Simulation summary

Task: estimate the DFT-LDA result for the Te_P defect in orthorhombic MgCuPI (space group Pmm2) (12.5% Te-doped) (remark: doubtful).
Answer: average DOS within approximately ±0.4 eV of the Fermi level 0.342 states/eV per atom

Q: What does PET-OMat-S (machine-learned potential) give for monoclinic HfTi2 (space group C2/m)?
A: The E_f is 0.03 eV atom⁻¹.

Task: estimate the r²SCAN result for the (010) surface of monoclinic ZrO2 (space group P21/c) (5.2 Å film).
Answer: surface energy σ 2.53 J m⁻²
Experiment gives ZrO2 (monoclinic, P21/c) a mean surface energy of 1.9 J/m² (surface enthalpy, derived from experimental data).

Q: What does r²SCAN give for the Zn_Al defect (next to 6 Al and 6 Mg) in monoclinic Mg3Al4 (space group C2/m) (3.12% Zn-doped) (remark: doubtful: the cells may differ in a second way, such as a distortion that only some of them made, so their differences needn't come from the stated change)?
A: The average DOS within approximately ±0.4 eV of the Fermi level is 0.377 states/eV per atom.

Task: estimate the HSE result for a 2D sheet of orthorhombic V2O5 (space group Pmmn) (2L).
Answer: VBM depth below vacuum 9.80 eV

Q: What does GGA-PBEsol give for the (100) surface of C54 TiSi2 (space group Fddd) (6.0 Å film)?
A: The workfunction is 4.05 eV.
As measured, TiSi2 (Fddd) has a work function of 3.95 eV.

Q: What does SevenNet-0 (machine-learned potential) give for the O_N defect (next to 2 In and 4 Sc) in orthorhombic ordered Sc0.75In0.25N (space group Cmmm) (1/16 substitution)?
A: The energy of substitution is -2.64 eV.

Q: What does PBE+D3(BJ) give for tetragonal SbOBr (space group P4/nmm)?
A: The lattice constant a is 3.809 Å, the lattice parameter c is 8.210 Å, the volumetric mass density is 6.068 g/cc, the ⟨d_NN⟩ is 2.545 Å and the mean layer spacing is 8.210 Å.

Q: What does GGA-PBEsol give for a 2D sheet of trigonal NbSSe (space group P-3m1) (2L)?
A: The average DOS within approximately ±0.2 eV of the Fermi level is 0.860 states/eV per atom.

Q: What does PBE0 give for trigonal Ga2AlN3 (space group P3m1)?
A: The computed widest band gap in the vicinity of the Fermi level is 4.189 eV and the computed E_LUMO − E_HOMO is 4.189 eV.
Experimentally, Ga2AlN3 (alloy, P63mc) has a band gap of 4.09 eV (film, photoluminescence peak).

Q: What does PBE0 give for the neutral H_i defect in rutile-type MnF2 (24 atoms/cell) (remark: doubtful: the cell's symmetry or starting geometry may have kept it from a lower structure)?
A: The computed widest band gap in the vicinity of the Fermi level is 4.119 eV, the computed E_LUMO − E_HOMO is 0.000 eV and the total magnetization of the cell is 0.250 μ_B.
When undoped MnF2 (rutile, P42/mnm) is measured, the band gap is 9.0 eV.

Task: estimate the RPBE result for the (0001) surface of beta-Si3N4 (space group P63/m) (t_film = 4.4 Å).
Answer: EA 4.46 eV
Experiment gives Si3N4 (amorphous) an electron affinity of 2 eV.

Q: What does HSE06@PBE give for the (100) surface of orthorhombic ordered In0.5Ga0.5S (space group Pmn21) (t_film = 5.7 Å)?
A: The EA is 4.63 eV.

Q: What does GGA-PBE give for the (10-10) surface of hexagonal FeTe (space group P63/mmc) (t_film = 14.3 Å)?
A: The ⟨d_NN⟩ is 2.574 Å, the distance between the top and bottom atomic planes of the slab is 13.18 Å and the shortest interatomic distance d_min is 2.400 Å.

Task: estimate the HSE06@PBE result for the (010) surface of monoclinic SrSnS2 (space group P21/c) (t_film = 11.7 Å).
Answer: computed band-gap energy 2.25 eV

Q: What does GGA-PBE give for the (11-20) surface of 2H-BaMnO3 (space group P63/mmc) (11.5 Å film) (remark: not the ground state)?
A: The net spin moment is 0.59 μ_B/atom.